DFT results

| Formula | Space group | System | Method | Remark | Average volume per atom [Å³ per atom] | experiment |
|---|---|---|---|---|---|---|
| Hf₃TaSe₇Te | P3m1, no. 156 | [0001] axis strained uniaxially by -1.5% | rVV10 | - | 25.3 | - |
| GaS (gallium(II) sulfide) | P6̄m2, no. 187 | +1.5% isotropic strain within the (0001) plane | r²SCAN+D3(BJ) | - | 22.1 | unstrained GaS (P63/mmc): volume = 21.57 Å³/atom (diffraction) |
| simple cubic bismuth | - | - | r²SCAN+rVV10 | - | 34.0 | Bi (R-3m): volume = 35.39 Å³/atom (diffraction) |
| Ti2TaNbSi2Ge2 | Pmm2 | - | PET-OMAD-S (machine-learned potential) | - | 15.4 | - |
| Sc₂In₂GaN₅ | R3m, no. 160 | - | DFT-PBEsol | - | 11.4 | - |
| InGa₅P₆ | Cm, no. 8 | - | DFT-r2SCAN | - | 21.1 | - |
| W₂S₃Se | P3m1, no. 156 | - | MACE-MPA-0+D3(BJ) (machine-learned potential) | - | 18.5 | - |
| Cu₃Te₂ | P4mm, no. 99 | +3% isotropic strain within the (001) plane | PET-OMat-S (machine-learned potential) | - | 20.4 | - |
| ZrAl₅C₆ | C2/m, no. 12 | - | DFT-PBE | - | 10.4 | - |
| WMoS₂Se₂ | P6̄m2, no. 187 | [11̄00] axis strained uniaxially by +0.5% | rev-vdW-DF2 | - | 19.2 | - |
| ScLuAl₂O₆ | P2₁/c, no. 14 | - | SevenNet-0 (machine-learned potential) | - | 11.3 | - |
| Sr₂AuCrO₄ | P4/mmm, no. 123 | - | DFT-PBEsol | not the ground state | 14.2 | - |